DFT results

Task: estimate the HSE result for SrTeO3 [P21/c].
Answer: calculated band gap 5.09 eV

Task: estimate the HSE result for indium monosulfide [P6_3mc, no. 186].
Answer: calculated band gap 1.57 eV
As measured, InS (Pnnm) has a band gap of 1.9 eV (single crystal, 300 K, optical measurements).

Q: What does HSE give for boron nitride [Amm2, no. 38]?
A: The calculated band gap is 2.69 eV.
Experimentally, BN (phase not stated) has a band gap of 6.4 eV (300 K, indirect).

Task: estimate the HSE result for AlInMnS4 [I-4, no. 82].
Answer: calculated band gap 3.28 eV

Task: estimate the HSE result for α-potassium nitrate [Pnma, no. 62].
Answer: calculated band gap 5.00 eV

Task: estimate the HSE result for WYB4 [Pbam, no. 55].
Answer: calculated band gap 0.41 eV

Q: What does r²SCAN give for Sm2O2(O2) [C2/m] (remark: 4f levels left out)?
A: The calculated band gap is 4.16 eV.

Task: estimate the HSE result for inverse spinel magnesium indium oxide [Imma, no. 74].
Answer: calculated band gap 2.97 eV

Task: estimate the G0W0 with spin-orbit coupling result for rhombohedral bismuth iodide.
Answer: calculated band gap 2.40 eV
Experiment gives it a band gap of 1.73 eV.

Task: estimate the HSE result for thallium antimony telluride [R-3m, no. 166] (remark: without spin-orbit coupling).
Answer: calculated band gap 0.32 eV

Task: estimate the r²SCAN result for Sn23O44 [C2/m, no. 12].
Answer: calculated band gap 0.55 eV

Task: estimate the HSE result for tungsten(VI) oxide [Iba2, no. 45].
Answer: calculated band gap 3.27 eV
As measured, WO3 (monoclinic I (γ-WO3), P21/c) has a band gap of 2.71 eV (powder, quasi-cubic crystals, mixed {002}, {200}, {020} facets).

Task: estimate the HSE result for GaCsOCl2 [Pbcm, no. 57].
Answer: calculated band gap 5.51 eV

Task: estimate the r²SCAN result for ScLaSb2 [R-3m, no. 166].
Answer: calculated band gap 0.00 eV

Q: What does HSE give for Cd2Nb2O7 [Fd-3m]?
A: The calculated band gap is 3.61 eV.

Q: What does HSE give for ordered Ge0.75Si0.25O2 [P3_2, no. 145]?
A: The calculated band gap is 5.74 eV.

Task: estimate the HSE result for FeBaN2 [C2/c, no. 15].
Answer: calculated band gap 0.61 eV

Task: estimate the HSE result for galena (PbS) [Fm-3m].
Answer: calculated band gap 0.84 eV
Measurements on PbS (Fm-3m) find a band gap of 0.41 eV (bulk).

Q: What does r2SCANh give for Hf4Ga4Lu4Cs2O21 [P3, no. 143]?
A: The calculated band gap is 4.70 eV.

Q: What does HSE give for InAuTi [F-43m, no. 216]?
A: The calculated band gap is 0.71 eV.

Q: What does HSE give for Rb2HgZn2GeTe6 [P21]?
A: The calculated band gap is 0.87 eV.

Task: estimate the HSE result for ScOI [C2/m].
Answer: calculated band gap 3.09 eV

Q: What does HSE give for AlBe2CdCuTe5 [P1, no. 1]?
A: The calculated band gap is 2.47 eV.

Q: What does r2SCAN+U give for LiNbO3-type zinc metatitanate [R3c, no. 161]?
A: The calculated band gap is 3.34 eV.
In experiments on ZnTiO3 (R-3), the band gap is 3.1 eV.

Q: What does evGW0 give for ZnMg2N2 [P6_3/mmc, no. 194]?
A: The calculated band gap is 1.80 eV.

Q: What does DD-r2SCANH with spin-orbit coupling give for CuZn2AlS4 [I-4]?
A: The calculated band gap is 3.48 eV.

Task: estimate the HSE result for Sr2SnO4 [P-62m].
Answer: calculated band gap 4.05 eV
When Sr2SnO4 (Cmce) is measured, the optical gap is 4.6 eV (roughly, at an unstated temperature, by optical absorption).

Q: What does G0W0 with spin-orbit coupling give for Al2Ge4O9 [R3, no. 146]?
A: The calculated band gap is 5.66 eV.

Q: What does r²SCAN give for indium(I) oxide [Pa-3, no. 205]?
A: The calculated band gap is 0.00 eV.

Task: estimate the DD-r2SCANH result for Si3F10 [P1, no. 1].
Answer: calculated band gap 6.14 eV

Q: What does r²SCAN give for Fe3Co4Ni8Ga [I4/mmm]?
A: The calculated band gap is 0.00 eV.

Task: estimate the r²SCAN result for Cd4CeSr2Ba2LiAs7 [R3m, no. 160].
Answer: calculated band gap 0.32 eV